First-principles data

Within r2SCAN+U+rVV10, diaboleite (Pb2Cu(OH)4Cl2) is found to have a magnitude of the H quadrupole coupling constant of 0.276 MHz and a highest nuclear quadrupole resonance frequency of hydrogen of 0.207 MHz.
Within r2SCAN+rVV10, K3Pu3VS8 [R-3m, no. 166] is found to have a computed energy gap for the semiconducting spin direction of 2.73 eV.
Y5MgAg6 [Immm, no. 71] was studied in r2SCAN, where its shear modulus equals 25.3 GPa, its modulus of elasticity in tension equals 67.4 GPa, its Poisson coefficient equals 0.33, its theoretical density equals 6.72 g/cc, its hydrostatic bulk modulus equals 67.7 GPa and its universal elastic anisotropy index equals 0.23.
Experiment gives MnGaGe (P4/nmm) a saturation moment per atom of 0.5533 μB (4.2 K, saturation magnetization). Within r2SCAN, MnGaGe [I4/mmm, no. 139] is found to have a total magnetic moment per atom of 1.02 μB per atom.
Within r2SCAN, La2Ir4Ga3Ge [P-4m2, no. 115] is found to have an interband imaginary permittivity ε″ at 3 eV of 14 and an interband imaginary permittivity ε″ at 5 eV of 8.0.
La3Ga [P2_1/m, no. 11] was studied in r2SCAN, where its Fermi-level density of states equals 0.93 per eV per atom.
Tl3CaNi2F9 [P-3m1, no. 164] was studied in r2SCAN+U shifted to the HSE06 gap, where its direct absorption onset at α = 1 μm⁻¹ equals 5.24 eV, its computed absorption onset energy minus bandgap equals 0.15 eV, its direct absorption onset at α = 10 μm⁻¹ equals 5.42 eV, its α at 589 nm (direct transitions only) equals 0.00 per μm and its maximum theoretical PV efficiency for a 0.5-micrometer-thick absorber (direct absorption only) equals 0.0 %.
Within r2SCAN+rVV10, UH4I5 [I4, no. 79] is found to have an electron effective mass for density of states calculations of 5.7 m0, an effective density of states in the conduction band at 300 K of 3.5e+20 cm⁻³, an energy difference from the first conduction band to the next with the same spin of 0.17 eV, an effective hole mass of 3.3 m0, a density of states effective mass of holes of 4.8 m0 and an effective valence band density of states (300 K) of 2.6e+20 cm⁻³.
Within r2SCAN, Y2Pd4ZnAl3 [P-4m2] is found to have a spectral reflectance R(λ) at 450 nm of 47 %, a spectral reflectance R(λ) at 550 nm of 64 %, a spectral reflectance R(λ) at 633 nm of 72 % and a spectral reflectance R(λ) at 650 nm of 73 %.
Within r2SCAN+rVV10, AgCu(NH3)4(SCN)3 [C2/m, no. 12] is found to have a n(N 2p) per atom summed over filled states of 4.1, a N 2p-band center vs. VBM (occupied states) of -5.22 eV, a n(H 1s) per atom summed over filled states of 0.5, a H 1s-band center vs. VBM (occupied states) of -7.48 eV, a n(S 3p) per atom summed over filled states of 4.3 and a S 3p-band center vs. VBM (occupied states) of -2.90 eV.
Within r2SCAN+U, Mn9TiO20 [C2/m, no. 12] is found to have a distance to the convex hull of 88 meV per atom and a theoretical density of 4.31 g/cc.
Within r2SCAN, LaYInSn [Amm2, no. 38] is found to have an average interband dielectric loss factor ε″ over the 800–2500 nm band of 16.
Experiment gives Co2(PO4)Cl (C2/c) a volume of 13.02 Å³/atom (diffraction). Within r2SCAN+U, Co2(PO4)Cl [C2/c, no. 15] is found to have a volume per atom of 13.1 Å³ per atom.
Ca2ZnGa [P4/mmm] was studied in r2SCAN, where its interband imaginary permittivity ε″ at 0.5 eV equals 86, its interband imaginary permittivity ε″ at 0.75 eV equals 36, its interband imaginary permittivity ε″ at 1 eV equals 17, its interband imaginary permittivity ε″ at 1.25 eV equals 12, its interband imaginary permittivity ε″ at 1.5 eV equals 9.5 and its interband imaginary permittivity ε″ at 2 eV equals 9.0.
Zn2AuInS4 [I-42m, no. 121] was studied in r2SCAN + spin-orbit coupling, where its valence-band spin splitting equals 0.00 meV, its valence-band spin-splitting strength αv equals 0.16 eV Å, its CB spin splitting equals 0.00 meV and its conduction-band spin-splitting coefficient α equals 0.06 eV Å.
ScIr2B2 [I4/mmm, no. 139] was studied in r2SCAN, where its real part ε1 of the complex permittivity for 633 nm light equals 3.9 and its imaginary relative permittivity (2nk) at 633 nm equals 13.
Within r2SCAN, LaCuZnAs2 [P3m1] is found to have an average net Bader charge per La atom of 1.62 e, an average net Bader charge per Cu atom of 0.17 e, an average net Bader charge per Zn atom of 0.56 e and an average net Bader charge per As atom of -1.18 e.
Within r2SCAN, Sr2HfGeO6 [P4/mmm, no. 123] is found to have an effective mass of electrons in the (001) plane of 0.46 m0 and an effective electron mass in the c direction of 0.24 m0.
K2NaGaAs2 [Ibam] was studied in r2SCAN+rVV10, where its Pugh's ductility index (B/G) equals 1.63, its speed of longitudinal sound waves equals 3.76 km s⁻¹, its transverse sound velocity equals 2.19 km s⁻¹, its average speed of sound equals 2.43 km s⁻¹, its ΘD equals 241 K and its minimum phonon thermal conductivity equals 0.51 W/(m·K).
La3Rh2Cu4 [C2/m, no. 12] was studied in r2SCAN, where its computed band gap equals 0.00 eV.
Within r2SCAN+rVV10 shifted to the HSE06 gap, FrMnCmSe3 [Cmcm, no. 63] is found to have a direct absorption onset at α = 1 μm⁻¹ of 3.14 eV, a computed absorption onset energy minus bandgap of 0.20 eV, a direct absorption onset at α = 10 μm⁻¹ of 3.41 eV, an α at 589 nm (direct transitions only) of 0.00 per μm and a maximum theoretical PV efficiency for a 0.5-micrometer-thick absorber (direct absorption only) of 3.2 %.
Sc6NiAg2 [Amm2, no. 38] was studied in r2SCAN, where its Fermi-level density of states equals 1.02 per eV per atom.
Within r2SCAN, MgAg4Sb [C2/m] is found to have an incompressibility of 77 GPa.
Within r2SCAN, Hf5FeSn3 [P6_3/mcm, no. 193] is found to have a resistivity × MFP, worst axis of 43.2 ×10⁻¹⁶ Ω m² and a transport spin polarisation of -1 %.